Simulation summary

crystal & symmetry & system & theory & remark & E$_{vac}$ − E$_{VBM}$ [eV] & experimental value \\
\hline
SrCaCr2O8 & I-4m2 & (100) surface, 7.4 Å film & DFT-r2SCAN & - & 7.61 & - \\
GaCaI$_3$ (110) surface & C2/m & slab thickness = 19.4 Å & HSEsol & - & 6.34 & - \\
SnHf$_2$S$_5$Se & Cm & free-standing 2D crystal, N = 2 layers & HISS & doubtful & 7.27 & - \\
wolframite-type MoNiO$_4$ (001) surface & - & slab thickness = 9.7 Å & BEEF-vdW & not the ground state & 6.66 & - \\
SrNiF6 & R-3m & (11-20) surface, 10.7 Å film & r2SCAN+rVV10 & - & 9.30 & - \\
Al$_4$InAs$_4$Sb (11-20) surface & R3m & slab thickness = 8.3 Å & DFT-PBEsol & - & 5.15 & - \\
KCuH2 & C2/m & (110) surface, 16.6 Å film & DFT-HSE06 & - & 3.71 & - \\
CaKRbH$_4$ (100) surface & I4mm & slab thickness = 11.0 Å & HSE12s & - & 4.66 & - \\
ordered Cs₀.₅Rb₀.₅SbS₂ & C2 & (100) slab, 19.7 Å thick film & optPBE-vdW & - & 4.72 & - \\
NaCN$_4$H$_3$O & Pmma & free-standing 2D crystal, N = 2 layers & HSE06+D3 & - & 7.47 & - \\
AgTaO3 & P4/mbm & (101) surface, 6.4 Å film & DFT-PBEsol & - & 6.24 & - \\
TlY$_2$RbS$_4$ (11-20) surface & P-6m2 & slab thickness = 6.0 Å & DFT-HSE06 & - & 4.55 & - \\
Pb2Sn4S3Se3 & P-3m1 & (10-10) surface, 7.2 Å film & DFT-PBEsol & - & 4.87 & - \\
MnLiF$_4$ (010) surface & P2$_1$/c & slab thickness = 7.0 Å & DFT-r2SCAN & - & 7.51 & - \\
CoSrGe$_2$O$_6$ (001) surface & C2/c & slab thickness = 5.3 Å & HSE12 & - & 7.27 & - \\
CdLi$_2$SiS$_4$ (100) surface & I-4 & slab thickness = 8.4 Å & HISS & - & 6.56 & - \\
ZnLiCl$_3$ & - & neutral V$_{Li}$ in a sheet, supercell size: 40 atoms & HISS & doubtful & 8.63 & - \\
KN3 & R-3m & (11-20) surface, 10.3 Å film & mBEEF & - & 5.14 & - \\
Cu2CdGeSSe3 & Cm & (010) surface, 16.0 Å film & DFT-PBEsol & - & 5.24 & - \\
GeSe & R-3m & sheet, 2 layers & WC & - & 4.63 & GeSe (orthorhombic layered, Pnma): ionisation energy 5.48 eV (XPS) \\
Bi$_2$STeI$_2$ & - & neutral S$_{Te}$ in a sheet, supercell size: 36 atoms & r2SCAN+D4 & doubtful & 6.39 & - \\
Sn$_3$TiS$_2$Se$_6$ & - & free-standing 2D crystal & HLE17 & - & 7.52 & - \\
AgCsTeS$_3$ (001) surface & P2$_1$/c & slab thickness = 12.2 Å & DFT-HSE06 & - & 4.78 & - \\
Ge$_3$Si$_2$C (11-20) surface & P3m1 & slab thickness = 9.2 Å & GAM & - & 4.35 & - \\
SnGe4C & Cm & (010) surface, 7.6 Å film & DFT-r2SCAN & - & 4.62 & - \\
BiBaLi (100) surface & P4/nmm & slab thickness = 10.0 Å & DFT-PBEsol & - & 3.06 & - \\
SbSeCl & R-3m & sheet, 5 layers & HSE12+SOC & doubtful & 6.85 & - \\
AlIn$_2$As$_3$ (110) surface & C222$_1$ & slab thickness = 16.9 Å & DFT-HSE06 & - & 5.00 & - \\
TiHf$_2$Se$_6$ & P-31m & free-standing 2D crystal, N = 4 layers & HSE06+D3 & doubtful: the result may have an error that comes from the set-up or the analysis & 5.82 & - \\
CuCaAs (10-10) surface & P-62m & slab thickness = 11.7 Å & DFT-r2SCAN & - & 2.33 & - \\
CrPd2O6 & - & neutral O vacancy (next to 1 Cr and 2 Pd) in a sheet, 27-atom cell & HSEsol & doubtful: the run may have ended in a false, metastable or unconverged electronic or spin state & 8.28 & - \\
LaAs$_2$ (001) surface & P2$_1$/c & slab thickness = 20.3 Å & HISS+SOC & - & 3.93 & - \\